We ran GGA-PBEsol on orthorhombic LaCoAl4 (Pmma) (compare: mixture) and found that its volume calculated with the PBEsol functional is 17.73 A^3/atom and its PBEsol formation energy is -0.519 eV per atom. Experimentally, LaCoAl4 (Pmma) has a volume of 18.40 Å³/atom (diffraction).
We ran HSE on trigonal LaTiSbO6 (P312) and found that its calculated band-gap energy is 4.76 eV.
We ran RPBE against the same mixture relaxed again on LaMgSn2 (I-42m) (compare: mixture) and found that its RPBE formation energy with respect to the mixture of competing phases is -9 meV/atom.
When a (100)-oriented surface of orthorhombic SrYScTe4 (Pnma) is calculated with r²SCAN, the surface energy γ is 0.37 J m-2.
We ran r2SCAN+U on orthorhombic MnFeO(BO3) (Pnma) and found that its mean atomic volume is 10.2 A^3/atom.
When monoclinic Y3Zn7Ga4 (C2/m) is calculated with r²SCAN, the formation energy is -0.49 eV per atom.
When rhombohedral MnAl15Sb12As4 (R3m) is calculated with r2SCAN+rVV10, the highest magnetic moment on any atom is 4.03 μ_B, the saturation magnetisation μ_0M_s is 0.05 T, the magnitude of the spin polarisation P at the Fermi energy is 96 % and the min(E_non-FM) − E_FM is 30 meV per magnetic atom.
When tetragonal Sr5Mn5O13 (P4/m) is calculated with r2SCAN+U, the highest magnetic moment on any atom is 3.20 μ_B, the saturation magnetisation μ_0M_s is 0.00 T and the min(E_non-FM) − E_FM is -24 meV per magnetic atom.